DFT results

| Compound | Space group | Case | experimental value | Method | Remark | Result |
|---|---|---|---|---|---|---|
| GeSe | - | two-dimensional (2D) nanosheet, uniaxial strain of +6% parallel to the shortest primitive vector, no Poisson relaxation | - | DFT (PBEsol) | - | strain energy 23.30 meV/atom; σ_2D (uniaxial, tensile positive) 2.892 N/m |
| Li6LaYSb4 | P2/m | - | - | DFT (PBE) | - | average volume per atom 22.3 Å³/atom |
| Pd-Hg-Zn compound PdHg₂Zn | Pmm2, orthorhombic | - | - | DFT (PBEsol) | - | electronic density of states near the Fermi level (within about 0.2 eV) 0.325 states/eV per atom; average Fermi velocity 9.160 10⁵ m/s |
| KAu₃O₂ (potassium gold oxide) | P3̄m1, trigonal | - | - | DFT (PBE) | - | hole conductivity effective mass (directional harmonic mean) 0.625 mₑ; single-crystal elastic constant C11 22.09 GPa; single-crystal elastic constant C12 14.50 GPa; single-crystal elastic constant C13 4.93 GPa; single-crystal elastic constant C33 9.92 GPa |
| Mo₃NbS₄Se₄ | P3m1, trigonal | (0001) plane strained biaxially by +3% | - | PBE+D3(BJ) | - | ε_zz (z normal to the (0001) plane) -1.079 % |
| InCd₃PAs₂ | P6̄m2, hexagonal | - | - | PET-OMat-S (machine-learned potential) | - | average volume per atom 25.8 Å³/atom |
| rock-salt AgBr | Fm3̄m, cubic | initial structure: rock salt | C11 = 56.3 GPa (rock-salt, single crystal, 300 K), C12 = 33 GPa (single crystal, 293 K, ultrasonic), C44 = 7.25 GPa (single crystal) | vdW-DF-C09 | - | single-crystal elastic constant C11 101.9 GPa; single-crystal elastic constant C12 36.65 GPa; single-crystal elastic constant C44 -1.36 GPa |
| Mo2S3Se | P-6m2 | - | Mo2S3Se (alloy, P63/mmc): optical gap = 1.79 eV (1 layer, photoluminescence) | HSE06@PBE | - | computed electronic band gap 1.23 eV |
| TiVO₄ (titanium vanadium oxide) | I4̄m2, tetragonal | - | - | DFT (LDA) | doubtful: it includes the strain energy of another functional's geometry | formation energy from the elements -3.11 eV/atom |
| HfO2 | Pca21 | at 10 GPa | HfO2 (P21/c) at ambient pressure: volume = 11.53 Å³/atom (diffraction) | DFT (r2SCAN) | - | average volume per atom 10.6 Å³/atom |
| InGaO3 | R3c | -1.5% biaxial strain in the (0001) plane | - | DFT (PBEsol) | - | effective mass of electrons 0.19 mₑ |
| SnSiGe₂ | P4̄m2, tetragonal | -2% [100] uniaxial strain | - | DFT (PBE) | - | lowest optical phonon frequency at Γ (imaginary shown as negative) 68.10 cm⁻¹ |
| Rh-Cu compound RhCu₃ | Cmmm, orthorhombic | (001) plane strained biaxially by +1.5% | - | DFT (PBE) | - | average volume per atom 12.8 Å³/atom |
| Si₂CGe | R3m, rhombohedral | -3% [0001] uniaxial strain | - | DFT (LDA) | - | D(E_F) 0.175 states/eV per atom; average Fermi velocity 6.725 10⁵ m/s; strain energy 7.612 meV/atom; tension-positive uniaxial stress -5.901 GPa |
| Mo-Ni-Cu-Al compound MoNiCuAl | Pmmm, orthorhombic | - | - | AM05 | - | electronic density of states near the Fermi level (within about 0.2 eV) 1.045 states/eV per atom; average Fermi velocity 2.557 10⁵ m/s |
| SiC7 | P-43m | +2.4% biaxial strain in the (001) plane | - | DFT (PBE) | - | strain energy 18.83 meV/atom; half-trace of the in-plane stress tensor (compression negative) 17.54 GPa |
| CeRu₄P₁₂ (cerium ruthenium phosphide) | Im3̄, cubic | P = 4 GPa | - | MACE-MPA-0 (machine-learned potential) | - | lowest optical phonon frequency at Γ (imaginary shown as negative) 90.02 cm⁻¹ |
| Ni2Ge | P63/mmc | at 15 GPa | - | DFT (r2SCAN) | - | computed electronic band gap 0.00 eV |
| La-Ag-Ni-Al compound La₂Ag₃Ni₃Al₄ | Amm2, orthorhombic | - | - | MACE-MPA-0 (machine-learned potential) | - | Hill-averaged shear modulus G_H 39.52 GPa; isotropic Young's modulus in the Voigt–Reuss–Hill (VRH) scheme 102.9 GPa; Poisson's ratio (Voigt–Reuss–Hill average) 0.302; speed of sound (longitudinal, polycrystalline) 4.565 km s⁻¹; polycrystalline transverse sound velocity 2.430 km s⁻¹; Debye temperature derived from elastic moduli 306.7 K |
| Li₂W₂O₇ (lithium tungsten oxide) | P1̄, triclinic | ε_biax = +2% in the (001) plane, all other strains zero | - | DFT (PBEsol) | - | strain energy 3.587 meV/atom; half-trace of the in-plane stress tensor (compression negative) 2.950 GPa |
| high-temperature clinoenstatite (MgSiO₃) | C2/c, monoclinic | - | MgSiO3 (enstatite, Pbca): band gap = 8.8 eV (300 K, normal-incidence specular reflectance) | DFT (PBE) | - | computed direct band gap 4.691 eV |
| Al₄Se₃S | P3m1, trigonal | (0001) plane strained biaxially by +3% | - | PBE+D3(BJ) | - | average volume per atom 24.7 Å³/atom |
| Fe-Co-Ni compound Fe₇Co₄Ni₃ | P4/mmm, tetragonal | -0.75% [001] uniaxial strain | - | EAM (force field) | - | average volume per atom 11.4 Å³/atom |
| TlSe | P63/mmc | - | TlSe (I4/mcm): band gap = 0.74 eV (298 K) | DFT (r2SCAN) | - | computed electronic band gap 0.00 eV |
| rubidium-intercalated graphite (RbC₈) | - | +2.4% [010] uniaxial strain | - | DFT (r2SCAN) | - | maximum distance from Rb to its first-shell neighbors 3.183 angstrom; mean transverse strain ε_trans -0.225 % |
| PbAsO₃ | Fm3̄m, cubic | - | - | MACE-MPA-0 (machine-learned potential) | - | lowest optical phonon frequency at Γ (imaginary shown as negative) -167.4 cm⁻¹ |
| NiPt₅Ge₃Si | Amm2, orthorhombic | -1% [100] uniaxial strain | - | MACE-MPA-0 (machine-learned potential) | - | average volume per atom 15.6 Å³/atom |
| Ga₂AlP₃ (gallium aluminum phosphide) | P3m1, trigonal | under uniaxial strain of +2.4% in the [11̄00] direction, other dimensions fixed | - | DFT (PBEsol) | - | mean nearest-neighbour distance 2.373 angstrom; smallest first-neighbour distance of gallium 2.366 angstrom; maximum distance from Ga to its first-shell neighbors 2.397 angstrom |
| In₃GaSe₄ (indium gallium selenide) | P3m1, trigonal | (0001) plane strained biaxially by +1% | - | PET-OMAD-S+D3(BJ) (machine-learned potential) | - | average volume per atom 26.7 Å³/atom |
| Sn₅S₄Se | Immm, orthorhombic | (001) plane strained biaxially by -1% | - | PET-MAD-S 1.6 (machine-learned potential) | - | average volume per atom 25.0 Å³/atom |
| GaInPAs | P3m1, trigonal | -1% [0001] uniaxial strain | - | DFT (PBE) | - | mean transverse strain ε_trans 0.194 % |
| ScBiO₃ (scandium bismuth oxide) | R32, rhombohedral | - | - | DFT (r2SCAN) | - | hole conductivity effective mass (directional harmonic mean) 0.770 mₑ |